Simulation summary

When In substituting for Pd in PdF2 (Pa-3) (1 in 8) is calculated with rMS-RPBEl (remark: doubtful: it includes the strain energy of another functional's geometry), the substitutional energy is -4.1 eV.
When the (001) surface of ScMnSi (P4/nmm) (13.3 Å film) is calculated with r²SCAN, the work function Φ is 3.2 eV.
We ran HSE on the (100) surface of MgZn2S2Se (Imm2) (3.9 Å film) and found that its calculated E_gap is 3.8 eV.
When Pt4AuCu (P4/mmm) is calculated with r²SCAN, the density of states N(E) averaged over approximately EF ± 0.2 eV is 1.170 states/eV per atom.
When a scandium atom occupying an yttrium lattice site in YPtP (P-6m2) (site fraction 1/12) is calculated with rMS-RPBEl, the density of states N(E) averaged over approximately EF ± 0.4 eV is 0.370 states/eV per atom.
We ran WC on In substituting for Sn in TlHSnF6 (P1) (1 in 4) (remark: doubtful: it includes the strain energy of another functional's geometry) and found that its substitutional energy is 1.6 eV.
When an indium atom occupying a molybdenum lattice site (site 2 of 2) in ZrMo2ReS8 (Pmm2) (site fraction 1/4) is calculated with r2SCAN+D3(BJ), the lattice constant a is 3.375 Å, the lattice parameter b is 12.06 Å, the cell parameter along the c axis is 5.673 Å, the avg. dopant–NN distance (6 neighbors) is 2.586 Å and the volumetric strain based on volume per atom is 3.413 %.
When a PuPt2Si2(100) slab (P4/nmm) (d_slab = 8.4 Å) is calculated with DFT-LDA (remark: not the ground state), the work function Φ is 4.5 eV.
When the (100) surface of YbMgGe (Pnma) (3.6 Å film) is calculated with r²SCAN, the EA is 2.3 eV.
We ran optB88-vdW on a Zr2AlN(11-20) slab (R-3m) (d_slab = 6.4 Å) (remark: doubtful: it includes the strain energy of another functional's geometry) and found that its surface energy per unit area is 2.0 J m-2.
When a lanthanum atom occupying a strontium lattice site in SrMg11Pt (C2/m) (site fraction 1/4) is calculated with OFR2, the density of states N(E) averaged over approximately EF ± 0.4 eV is 0.495 states/eV per atom.
We ran HLE17 on Sn2SbSe4 (Fdd2) and found that its density of states N(E) averaged over approximately EF ± 0.4 eV is 0.371 states/eV per atom.
When CePd2Al8 (C2/m) is calculated with GGA-PBEsol, the magnetic moment per atom is 0.0 μB/atom.
When Cu substituting for Mg in antiperovskite MgCo3C (Pm-3m) (12.5% Cu) is calculated with GGA-PBEsol, the density of states N(E) averaged over approximately EF ± 0.4 eV is 0.982 states/eV per atom, the spin polarisation near the Fermi level is -30.92 %, the total magnetization of the cell is 9.068 Bohr magnetons and the highest spin moment of any atom is 0.446 Bohr magnetons.
When Y2RhGa3 (P63/mmc) is calculated with PET-OMAD-S (machine-learned potential), the V/N is 18 A^3/atom.
We ran PBEsol+D3 on a BaCu2Se2(11-20) slab (P-3m1) (d_slab = 10.4 Å) and found that its calculated min. direct gap is 0.508 eV. Measurements on bulk BaCu2Se2 (Pnma) find a band gap of 1.8 eV (powder, 295 K, diffuse reflectance).
When a (11-20) film of SrCu (about 8 Å thick, with Au for the outermost Cu) is calculated with GGA-PBEsol, the mean NN distance is 2.774 Å, the vertical height h between the lowest and highest atoms is 6.520 Å and the distance from a substituted site to the nearest host atom in the film is 2.533 Å.
We ran HSE on MgPbSSe (P-6m2) and found that its calculated min. direct gap is 1.504 eV.
We ran GGA-PBEsol on a neutral phosphorus antisite on the palladium site (site 2 of 2) in CaPd2P2 (P2/m) (periodic cell with 30 atoms) and found that its density of states N(E) averaged over approximately EF ± 0.4 eV is 0.356 states/eV per atom.
We ran PET-OMat-S (machine-learned potential) on the (100) surface of Ni7Al (I4/mmm) (5.2 Å film) and found that its surface energy per unit area is 2.4 J m-2.
We ran BLYP on Cd4TeSe3 (P-43m) and found that its V/N is 33 A^3/atom.
When SbAsP6 (R3) is calculated with r²SCAN, the V/N is 22 A^3/atom.
We ran HISS on KGeF2Cl (P2_1/m) and found that its calculated E_gap is 5.1 eV.
We ran HISS on a Zr2GaN(11-20) slab (R3m) (d_slab = 9.7 Å) and found that its density of states N(E) averaged over approximately EF ± 0.2 eV is 0.436 states/eV per atom.
We ran vdW-DF2 on GaAlSbAs (Cm) and found that its calculated E_gap is 0.0 eV.
We ran r2SCAN+rVV10 on a neutral Zn interstitial in LaZnHfAs3 (P21/m) (24-atom cell) and found that its density of states N(E) averaged over approximately EF ± 0.4 eV is 0.215 states/eV per atom.
When the (11-20) surface of O3-NaTiS2 (R-3m) (10.4 Å film) is calculated with HISS, the density of states N(E) averaged over approximately EF ± 0.2 eV is 0.205 states/eV per atom.
We ran GGA-PBEsol on a Zr2Ti2N3(110) slab (C2/m) (d_slab = 9.0 Å) and found that its surface energy per unit area is 2.7 J m-2.
When a neutral missing indium atom (site 1 of 2) in LaYIn6 (P-6m2) (24-atom cell, chemical potentials of the pure elements) is calculated with MACE-MPA-0 (machine-learned potential), the energy of formation is 1.0 eV.
When a rubidium atom occupying a barium lattice site in Ba2ZnSi2O7 (C2/c) (12.5% Rb doping) is calculated with r²SCAN, the lattice constant a is 8.466 Å, the lattice parameter b is 10.78 Å, the cell parameter along the c axis is 8.464 Å, the avg. dopant–NN distance (8 neighbors) is 2.946 Å and the volumetric strain based on volume per atom is 0.951 %.
When a Sc5Ag4Zn(101) slab (P4/mmm) (d_slab = 6.6 Å) is calculated with r²SCAN, the work function Φ is 3.4 eV.
We ran GGA-PBEsol on a neutral missing selenium atom (3-fold site) in Cr4SbSe8 (R-3m) (26-atom cell, chemical potentials of the pure elements) and found that its energy of formation is 1.4 eV.